First-principles data

We ran LAK on L10 MnPd ((001) biaxial strain, ε_∥ = +1%, ε_⊥ = 0) and found that its magnetic moment is 0.00 μB per atom.
When Cd3HgSb4As3P (space group R3m, no. 160) is calculated with r2SCAN meta-GGA, the volume is 25.1 Å³ per atom.
When PbMgC2O6 (space group R-3) (on the lattice of BaMgC2O6) is calculated with HISS, the calculated smallest direct gap is 6.478 eV.
We ran r2SCAN+SOC on Ca2AuZn3 (space group R-3m, no. 166) and found that its density of states within about 0.2 eV of the Fermi level is 0.475 states/eV per atom.
As measured, Pd2Si (P-62m) has a Debye temperature of 337 K (calorimetric, low-temperature specific heat). When Pd2Si (space group I4/mmm, no. 139) is calculated with vdW-DF2, the transverse speed of sound in a polycrystal is 1.736 km/s and the elastic Debye temperature is 232.8 K.
We ran DFT-LDA on Ti6NbAlC4 (space group P-6m2, no. 187) (remark: doubtful: it includes the strain energy of another functional's geometry) and found that its formation energy is -0.72 eV per atom.
When NbSn3S8 (space group P-3m1, no. 164) is calculated with MACE-MPA-0 (machine-learned potential) (remark: doubtful: it includes the strain energy of another functional's geometry), the energy of mixing from SnS2 and NbS2 in the P-3m1 structure is 30.12 meV/atom.
When ZrV2CuN (space group P4/mmm) is calculated with mBEEF, the density of states within about 0.2 eV of the Fermi level is 0.607 states/eV per atom.
We ran DFT-LDA on HgZn4Se2Te3 (space group R3m) (-2.4% uniaxial strain along [11-20]) and found that its calculated band gap is 0.00 eV.
When SrZrAs2O8 (space group C2/m) is calculated with r2SCAN+D3(BJ)-ATM, the calculated smallest direct gap is 4.207 eV.
We ran MACE-MPA-0 (machine-learned potential) on MgYNO (space group P4/mmm, no. 123) and found that its lowest optical phonon at the zone centre (negative if imaginary) is -112.1 cm⁻¹.
When TaMo2AlB8 (space group P6/mmm, no. 191) is calculated with DFT (PBEsol), the formation energy is -0.38 eV per atom.
When MgZrN2 (space group R-3m, no. 166) (at p = 5 GPa) is calculated with HSE06 hybrid DFT, the calculated band gap is 1.97 eV.
We ran r2SCAN+SOC on V5Pt (space group Cmmm, no. 65) and found that its formation energy is -0.33 eV per atom.
When Pt4In7Sn (space group P-43m) is calculated with DFT (PBEsol) (remark: doubtful), the density of states within about 0.4 eV of the Fermi level is 0.394 states/eV per atom and the energy of mixing from PtSn2 and PtIn2 in the Fm-3m structure is -4.009 meV/atom.
We ran AM05 on AlBN2 (space group P3m1, no. 156) and found that its volume is 8.2 Å³ per atom.
We ran HSE06 hybrid DFT on MgSiF6 (space group Fm-3m, no. 225) and found that its calculated band gap is 9.95 eV.
We ran MS0 on W3MoC2Si2 (space group P3m1, no. 156) and found that its formation energy is 0.23 eV per atom.
When ZrTaSi (space group I4/mmm, no. 139) is calculated with GAM, the calculated band gap is 0.00 eV.
When VMo2 (space group C2/m, no. 12) is calculated with HSE06 hybrid DFT, the calculated band gap is 0.00 eV.
As measured, unstrained Sr3V2O8 (R-3m) has a band gap of 3.45 eV (powder, 295 K, UV-visible diffuse reflectance). We ran HSE06 hybrid DFT on palmierite-type Sr3V2O8 ((10-10)-plane biaxial strain: +3%) and found that its calculated band gap is 5.16 eV.
When V6CN5 (space group P-3m1) is calculated with HSE06 hybrid DFT, the density of states within about 0.4 eV of the Fermi level is 0.446 states/eV per atom.
In the lab, unstrained SnO2 (rutile, P42/mnm) shows a band gap of 3.7 eV. When rutile SnO2 (space group P42/mnm) (+2.4% shear strain between [001] and [110]) is calculated with HISS, the calculated band gap is 4.38 eV.
When AgBO2 (space group I-42d) is calculated with GW (G0W0@r2SCAN), the calculated smallest direct gap is 3.499 eV.